Compound & Space group & observed & Functional & Remark & Result \\
\hline
NaLiBeGeSe4 & I-4 & - & r2SCAN meta-GGA & - & shear modulus (Hill average) 14.77 GPa; Young's modulus (Hill average) 39.25 GPa; elastic constant C11 71.32 GPa; elastic constant C12 25.99 GPa; elastic constant C13 32.78 GPa; elastic constant C33 36.83 GPa \\
rhombohedral BeCl₆GeK₂ & R3 & - & r2SCAN meta-GGA & - & shear modulus (Hill average) 3.07 GPa; Young's modulus (Hill average) 8.31 GPa; elastic constant C11 17.85 GPa; elastic constant C12 10.18 GPa; elastic constant C13 7.45 GPa; elastic constant C33 8.57 GPa \\
Ti2Pt3Zn & C2/m & - & MACE-MPA-0 (machine-learned potential) & - & shear modulus (Hill average) 67.16 GPa; Young's modulus (Hill average) 180.7 GPa; Poisson's ratio (Hill average) 0.345; longitudinal speed of sound in a polycrystal 4.581 km/s; transverse speed of sound in a polycrystal 2.227 km/s; elastic Debye temperature 300.4 K \\
triclinic S₂Se₂TeZn₅ & P1 & - & PET-MAD-S 1.6 (machine-learned potential) & - & shear modulus (Hill average) 30.18 GPa; Young's modulus (Hill average) 77.94 GPa; highest zone-centre vibration of the computed cell 301.3 cm⁻¹; energy of mixing from Zn5S3Se2 and Zn5Te3Se2 in the C2 structure 15.30 meV/atom; Poisson's ratio (Hill average) 0.291; longitudinal speed of sound in a polycrystal 4.525 km/s \\
monoclinic Ba₇OSb₄ & C2/m & - & SevenNet-l3i5 (machine-learned potential) & - & shear modulus (Hill average) 7.57 GPa; Young's modulus (Hill average) 19.87 GPa; Poisson's ratio (Hill average) 0.312; longitudinal speed of sound in a polycrystal 2.468 km/s; transverse speed of sound in a polycrystal 1.291 km/s; elastic Debye temperature 121.2 K \\
MnFe4Co & P3m1 & - & SevenNet-0 (machine-learned potential) & - & shear modulus (Hill average) 52.39 GPa; Young's modulus (Hill average) 142.4 GPa; elastic constant C11 239.7 GPa; elastic constant C12 145.1 GPa; elastic constant C13 87.94 GPa; elastic constant C33 408.5 GPa \\
alpha-GaN & - & shear modulus = 118 GPa, Young's modulus = 308 GPa (single crystal), C11 = 359.4 GPa (wurtzite, single crystal, 303 K, resonant ultrasound spectroscopy with laser-Doppler interferometry), C12 = 141 GPa (wurtzite, 300 K), C13 = 103.7 GPa (wurtzite, 0 K, antenna-transmission acoustic resonance), C33 = 379 GPa (wurtzite) & DFT (PBEsol) & - & shear modulus (Hill average) 108.1 GPa; Young's modulus (Hill average) 272.1 GPa; elastic constant C11 345.4 GPa; elastic constant C12 127.1 GPa; elastic constant C13 91.43 GPa; elastic constant C33 383.0 GPa \\
rhombohedral Co₂Ni₃ & R3̄m & Co0.4Ni0.6 (alloy, Fm-3m): Young's modulus = 199.07 GPa (film, electrodeposited) & PET-OMat-S (machine-learned potential) & - & shear modulus (Hill average) 98.05 GPa; Young's modulus (Hill average) 251.5 GPa; elastic constant C11 356.9 GPa; elastic constant C12 130.0 GPa; elastic constant C13 95.38 GPa; elastic constant C33 379.4 GPa \\
tetragonal Fe₅Ni₂PdPt₂ & P4mm & - & PET-OMat-S (machine-learned potential) & - & shear modulus (Hill average) 103.3 GPa; Young's modulus (Hill average) 258.5 GPa; elastic constant C11 355.6 GPa; elastic constant C12 44.65 GPa; elastic constant C13 125.2 GPa; elastic constant C33 255.1 GPa \\
Co5Cu2 & C2/m & - & EAM (force field) & - & shear modulus (Hill average) 61.41 GPa; Young's modulus (Hill average) 163.1 GPa; Poisson's ratio (Hill average) 0.328; longitudinal speed of sound in a polycrystal 5.216 km/s; transverse speed of sound in a polycrystal 2.637 km/s; elastic Debye temperature 391.9 K \\
monoclinic Ir₂Mg₃Ru₂ScZn₄ & Cm & - & PET-OMat-S (machine-learned potential) & - & shear modulus (Hill average) 45.87 GPa; Young's modulus (Hill average) 122.0 GPa; highest zone-centre vibration of the computed cell 323.0 cm⁻¹; energy of mixing from Mg2RuIrZn2 and Sc2RuIrZn2 in the Amm2 structure -18.43 meV/atom; Poisson's ratio (Hill average) 0.330; longitudinal speed of sound in a polycrystal 4.552 km/s \\
monoclinic Li₂Na₂NpO₅ & Cm & - & r2SCAN meta-GGA & - & shear modulus (Hill average) 38.38 GPa; Young's modulus (Hill average) 96.26 GPa; highest zone-centre vibration of the computed cell 687.3 cm⁻¹; largest spin moment on one atom 0.960 μB; energy of mixing from Na4NpO5 and Li4NpO5 in the I4/m structure 26.24 meV/atom; Poisson's ratio (Hill average) 0.254 \\
YInO3 & Pnma & - & MACE-MPA-0 (machine-learned potential) & - & shear modulus (Hill average) 55.92 GPa; Young's modulus (Hill average) 148.9 GPa; Poisson's ratio (Hill average) 0.331; longitudinal speed of sound in a polycrystal 5.963 km/s; transverse speed of sound in a polycrystal 2.995 km/s; elastic Debye temperature 420.9 K \\
ThZr2O6 & C2/m & - & SevenNet-0 (machine-learned potential) & - & shear modulus (Hill average) 51.02 GPa; Young's modulus (Hill average) 134.7 GPa; highest zone-centre vibration of the computed cell 686.1 cm⁻¹; Poisson's ratio (Hill average) 0.320; longitudinal speed of sound in a polycrystal 5.556 km/s; transverse speed of sound in a polycrystal 2.857 km/s \\
rhombohedral CdSe₄Sn₃ & R3̄m & - & PET-OMAD-S (machine-learned potential) & - & shear modulus (Hill average) 20.04 GPa; Young's modulus (Hill average) 53.73 GPa; elastic constant C11 79.50 GPa; elastic constant C12 40.33 GPa; elastic constant C13 47.38 GPa; elastic constant C33 75.16 GPa \\
orthorhombic Co₆Mn₅Si & Immm & - & MACE-MPA-0 (machine-learned potential) & - & shear modulus (Hill average) 102.4 GPa; Young's modulus (Hill average) 257.2 GPa; Poisson's ratio (Hill average) 0.256; longitudinal speed of sound in a polycrystal 6.311 km/s; transverse speed of sound in a polycrystal 3.617 km/s; elastic Debye temperature 528.5 K \\
tetragonal CoIr₃Mg₄Sn₄ & I4̄2m & - & MACE-MPA-0 (machine-learned potential) & - & shear modulus (Hill average) 23.29 GPa; Young's modulus (Hill average) 63.56 GPa; highest zone-centre vibration of the computed cell 239.5 cm⁻¹; energy of mixing from MgCoSn and MgIrSn in the P4/nmm structure 0.475 meV/atom; Poisson's ratio (Hill average) 0.364 \\
orthorhombic CdRaSb₂Sr & Cmc2₁ & - & PET-MAD-S 1.6 (machine-learned potential) & - & shear modulus (Hill average) 18.98 GPa; Young's modulus (Hill average) 47.69 GPa; Poisson's ratio (Hill average) 0.257; longitudinal speed of sound in a polycrystal 3.099 km/s; transverse speed of sound in a polycrystal 1.774 km/s; elastic Debye temperature 176.3 K \\
orthorhombic Cs₂I₃Rb & Immm & - & SevenNet-0 (machine-learned potential) & - & shear modulus (Hill average) 2.61 GPa; Young's modulus (Hill average) 7.19 GPa; Poisson's ratio (Hill average) 0.381; longitudinal speed of sound in a polycrystal 1.955 km/s; transverse speed of sound in a polycrystal 0.858 km/s; elastic Debye temperature 74.82 K \\
tetragonal Au₃BaGe & P4/nmm & - & SevenNet-0 (machine-learned potential) & doubtful: it relaxed to a cell whose proportions differ from the given one's by over 8% & shear modulus (Hill average) 12.45 GPa; Young's modulus (Hill average) 34.75 GPa; elastic constant C11 56.69 GPa; elastic constant C12 45.80 GPa; elastic constant C13 62.58 GPa; elastic constant C33 110.3 GPa \\
rhombohedral BeCd₃SeTe₃ & R3m & - & PET-MAD-S 1.6 (machine-learned potential) & - & shear modulus (Hill average) 18.56 GPa; Young's modulus (Hill average) 48.88 GPa; highest zone-centre vibration of the computed cell 412.1 cm⁻¹; energy of mixing from BeCd3Se4 and BeCd3Te4 in the P-43m structure 12.93 meV/atom; Poisson's ratio (Hill average) 0.317; longitudinal speed of sound in a polycrystal 3.514 km/s \\
rhombohedral Au₃Sc₄Sn & R3̄m & - & PET-MAD-S 1.6 (machine-learned potential) & - & shear modulus (Hill average) 27.22 GPa; Young's modulus (Hill average) 74.12 GPa; elastic constant C11 135.6 GPa; elastic constant C12 77.66 GPa; elastic constant C13 61.59 GPa; elastic constant C33 131.0 GPa \\
RbSnTe2S & P-1 & - & PET-MAD-S 1.6 (machine-learned potential) & - & shear modulus (Hill average) 5.49 GPa; Young's modulus (Hill average) 14.34 GPa; Poisson's ratio (Hill average) 0.307; longitudinal speed of sound in a polycrystal 2.123 km/s; transverse speed of sound in a polycrystal 1.120 km/s; elastic Debye temperature 111.5 K \\
tetragonal AgAlTe₂ & P4̄m2 & - & DFT (PBEsol) & - & shear modulus (Hill average) 16.34 GPa; Young's modulus (Hill average) 44.22 GPa; elastic constant C11 77.39 GPa; elastic constant C12 29.46 GPa; elastic constant C13 43.16 GPa; elastic constant C33 66.86 GPa \\
rhombohedral As₂B₄PSb & R3m & - & PET-MAD-S 1.6 (machine-learned potential) & - & shear modulus (Hill average) 112.5 GPa; Young's modulus (Hill average) 262.9 GPa; elastic constant C11 293.6 GPa; elastic constant C12 61.60 GPa; elastic constant C13 37.60 GPa; elastic constant C33 328.8 GPa \\
orthorhombic AuSr₂ & Pnnm & - & SevenNet-l3i5 (machine-learned potential) & - & shear modulus (Hill average) 6.42 GPa; Young's modulus (Hill average) 17.74 GPa; Poisson's ratio (Hill average) 0.382; longitudinal speed of sound in a polycrystal 2.676 km/s; transverse speed of sound in a polycrystal 1.171 km/s; elastic Debye temperature 111.5 K \\
monoclinic Br₄Cl₂LuY & C2 & - & rev-vdW-DF2 & - & shear modulus (Hill average) 5.97 GPa; Young's modulus (Hill average) 15.34 GPa; highest zone-centre vibration of the computed cell 252.2 cm⁻¹; energy of mixing from YClBr2 and LuClBr2 in the C2/m structure 0.078 meV/atom; Poisson's ratio (Hill average) 0.284 \\
tetragonal Al₄Ir₈Mo₂NbW & I4/mmm & - & PET-MAD-S 1.6 (machine-learned potential) & - & shear modulus (Hill average) 139.8 GPa; Young's modulus (Hill average) 345.9 GPa; highest zone-centre vibration of the computed cell 410.9 cm⁻¹; energy of mixing from MoWIr4Al2 and NbMoIr4Al2 in the P4/mmm structure -1.402 meV/atom; Poisson's ratio (Hill average) 0.237; longitudinal speed of sound in a polycrystal 5.145 km/s \\
monoclinic Hf₃N₆Sc₂Y & C2/m & - & PET-MAD-S 1.6 (machine-learned potential) & - & shear modulus (Hill average) 158.8 GPa; Young's modulus (Hill average) 383.6 GPa; Poisson's ratio (Hill average) 0.208; longitudinal speed of sound in a polycrystal 6.843 km/s; transverse speed of sound in a polycrystal 4.156 km/s; elastic Debye temperature 596.9 K \\
monoclinic Cu₂Se₂SiTe₂Zn & C2 & - & MACE-MPA-0 (machine-learned potential) & - & shear modulus (Hill average) 21.79 GPa; Young's modulus (Hill average) 57.61 GPa; Poisson's ratio (Hill average) 0.322 \\
tetragonal Al₂AuCaPt & P4/nmm & - & PET-OMAD-S (machine-learned potential) & - & shear modulus (Hill average) 20.47 GPa; Young's modulus (Hill average) 57.33 GPa; elastic constant C11 122.5 GPa; elastic constant C12 65.60 GPa; elastic constant C13 94.26 GPa; elastic constant C33 130.0 GPa \\
hexagonal Pd₃Ta & P6₃/mmc & - & PET-OMat-S (machine-learned potential) & - & shear modulus (Hill average) 83.97 GPa; Young's modulus (Hill average) 222.3 GPa; elastic constant C11 356.2 GPa; elastic constant C12 159.9 GPa; elastic constant C13 128.6 GPa; elastic constant C33 348.9 GPa \\